Calculated properties

## rhombohedral TaNi<sub>2</sub>ScO<sub>6</sub> (R3, rhombohedral)
r2SCAN results
V/N: 10.8 Å^3/atom

## B1 LaS
PBEsol results
V/N: 24.5 Å^3/atom
expt.: volume = 25.08 Å³/atom (diffraction)

## tetragonal Zn<sub>2</sub>Cd<sub>2</sub>MgO<sub>5</sub> (I-4m2, tetragonal), ε<sub>biax</sub> = +1.6% in the (001) plane
LDA results
V/N: 13.0 Å^3/atom

## orthorhombic Pb<sub>2</sub>Sn<sub>2</sub>SeTe<sub>3</sub> (Cmmm, orthorhombic), under 1 GPa pressure
MACE-MPA-0 (machine-learned potential) results
V/N: 32.1 Å^3/atom

## monoclinic MoSeTe (C2/m, monoclinic)
r²SCAN+D3(BJ) results
V/N: 23.4 Å^3/atom

## tetragonal MgPb<sub>2</sub>SeTe<sub>2</sub> (I4/mmm, tetragonal)
PBEsol results
V/N: 30.0 Å^3/atom

## orthorhombic RuSrO<sub>3</sub> (Imma, orthorhombic), ε<sub>biax</sub> = -2% in the (010) plane
r2SCAN results
V/N: 11.9 Å^3/atom
expt.: unstrained RuSrO3 (Pnma): volume = 12.08 Å³/atom (diffraction)

## rhombohedral VO (R-3m, rhombohedral), relaxed from C2/m
revTPSS results
V/N: 8.8 Å^3/atom
expt.: VO (Fm-3m): volume = 8.74 Å³/atom (diffraction)

## rhombohedral Pd<sub>2</sub>LaIn (R-3m, rhombohedral)
SCAN results
V/N: 22.2 Å^3/atom
expt.: Pd2LaIn (P63/mmc): volume = 21.84 Å³/atom (293 K, diffraction)

## trigonal W<sub>7</sub>Hf<sub>2</sub> (P-3m1, trigonal), ε<sub>biax</sub> = -2% in the (0001) plane
PET-OMAD-S (machine-learned potential) results
V/N: 16.2 Å^3/atom

## monoclinic Ag<sub>3</sub>Pd<sub>4</sub>Ta<sub>2</sub> (C2/m, monoclinic)
PBEsol results
V/N: 15.5 Å^3/atom

## Ca2RuCoSn4 (Amm2), +1.5% biaxial strain in the (001) plane
MACE-MPA-0 (machine-learned potential) results
V/N: 22.3 Å^3/atom